1. KCuH3 in I4/mcm, +3% biaxial strain in the (001) plane: PBEsol theoretical electronic band gap 0.00 eV
2. Hg₈S₇Se in P3m1: Stillinger-Weber (force field) shear modulus (VRH average) 23.43 GPa, Hill-averaged Young's modulus 62.87 GPa, c11 99.29 GPa, c12 52.13 GPa, c13 47.14 GPa, c33 103.9 GPa
3. LaTi₂AlO₆ in Pmn2₁: MACE-MPA-0 (machine-learned potential) (remark: without LO-TO splitting) ω_max(Γ) 606 cm⁻¹
4. AgCu₂Sn in F4̄3m: r2SCAN mean density of states in a window of roughly ±0.2 eV centred on EF 0.220 states/eV per atom, ⟨vF⟩ 12.30 10⁵ m/s
5. Sc₂CuSiN₄ in P6̄m2: PET-OMat-S (machine-learned potential) (remark: without LO-TO splitting) ω_max(Γ) 630 cm⁻¹
6. WMoS4 in Cm, -3.6% biaxial strain in the (100) plane: HSE06@PBE theoretical electronic band gap 1.63 eV [experimental value: unstrained WMoS4 (alloy, P63/mmc): band gap = 1.4 eV (photoluminescence at ambient conditions)]
7. CsPbBr₃ in I4/mcm: HSE06@PBE theoretical minimum direct band gap 2.506 eV
8. cubic PbZrO₃: PBEsol electron band mass 0.27 m_0
9. NaBiTi₂O₆ in C2/m, under biaxial strain of +1% in the (100) plane: r2SCAN (remark: doubtful) hole conductivity effective mass (directional harmonic mean) 1.502 m_0
10. CoNiBr₄, freestanding sheet: r2SCAN valence band maximum below the vacuum level 6.75 eV
11. Co₂Ni₂Al₃ in R3̄m, under biaxial strain of +1.2% in the (0001) plane: PET-OMat-S (machine-learned potential) volume 12.6 Å^3/atom
12. Fe₃Ni₃AlSb in Amm2: SevenNet-l3i5 (machine-learned potential) frequency of the lowest Γ-point optical mode (negative values denote imaginary frequencies) 85.27 cm⁻¹
13. Cs4HFBr2 in Cmmm, -3.6% biaxial strain in the (010) plane, other dimensions held: PBE avg. NN distance rNN 3.109 Å, smallest first-neighbour distance of cesium 2.885 Å, maximum first-shell Cs–neighbour separation r_max 3.016 Å
14. InGaS₂ in P6₃mc, in the InGaSe₂ lattice: LDA theoretical minimum direct band gap 0.412 eV
15. ZrSnTe₄, freestanding sheet, under an in-plane biaxial strain of +0.8%: PBE WF 5.31 eV
16. W₃MoGe₃Si₅ in P4mm: WC mean density of states in a window of roughly ±0.4 eV centred on EF 0.167 states/eV per atom
17. Th2AsPTe2 in P-4m2: LAK mean density of states in a window of roughly ±0.2 eV centred on EF 0.240 states/eV per atom
18. rutile (TiO₂), shear strain of +3% between the [001] and [100] directions: GFN1-xTB (tight binding) hole conductivity effective mass (directional harmonic mean) 0.860 m_0, strain energy 2.660 meV atom⁻¹, τ 3.059 GPa [experimental value: unstrained TiO2 (anatase, I41/amd): hole mass = 0.8 m_e (298 K)]
19. AuAsS in Pnma: MACE-MPA-0 (machine-learned potential) (remark: doubtful: it relaxed to a cell whose proportions differ from the given one's by over 8%) compression modulus 39 GPa
20. CsMnBi in P4/nmm: PBE theoretical electronic band gap 0.52 eV
21. fluorite-type CoSi₂ in Fm3̄m, under biaxial strain of -2.25% in the (110) plane: GFN1-xTB (tight binding) volume 13.4 Å^3/atom [experimental value: unstrained CoSi2 (Fm-3m): volume = 12.87 Å³/atom (diffraction)]
22. LiNbO3-type LiTaO₃, under biaxial strain of +2.4% in the (0001) plane: PBE (remark: doubtful) electron band mass 1.01 m_0
23. InGaSe₂, freestanding sheet, under an in-plane biaxial strain of -0.75%: HSE06+D3(BJ) (remark: doubtful) valence band maximum below the vacuum level 6.35 eV
24. Sn2GeSeTe2 in P-3m1, -1% biaxial strain in the (10-10) plane: PET-MAD-S 1.6 (machine-learned potential) volume 28.5 Å^3/atom
25. TaZr₃C₄ in P6̄m2: MACE-MPA-0 (machine-learned potential) compression modulus 193 GPa
26. Ga₅AlN₆ in P3m1: PET-OMat-S (machine-learned potential) volume 11.6 Å^3/atom
27. MoAs in I4₁md, in the TaAs lattice: rev-vdW-DF2 frequency of the lowest Γ-point optical mode (negative values denote imaginary frequencies) 111.0 cm⁻¹
28. ZrTiS₄ in P3̄m1, shear strain of +1.8% between the [0001] and [11̄00] directions: PBE+D3(BJ) (remark: doubtful: the gap is so narrow that the bands may be crossed or inverted) theoretical minimum direct band gap 0.290 eV
29. 2H-AlN, under biaxial strain of -0.8% in the (101̄0) plane: LDA strain energy 1.757 meV atom⁻¹, mean in-plane stress σ∥ (positive = tensile) -3.389 GPa
30. WTiO₄ in Cmmm: TPSS (remark: doubtful: it includes the strain energy of another functional's geometry) formation enthalpy -2.40 eV atom⁻¹
31. Ge7Si in R3: r2SCAN (remark: doubtful: it includes the strain energy of another functional's geometry) formation enthalpy 0.18 eV atom⁻¹
32. Pb2SSe, sheet, +0.5% biaxial strain in its plane: PET-MAD-S 1.6 (machine-learned potential) strain energy 0.479 meV atom⁻¹, mean in-plane 2D stress (positive = tensile) 0.327 N/m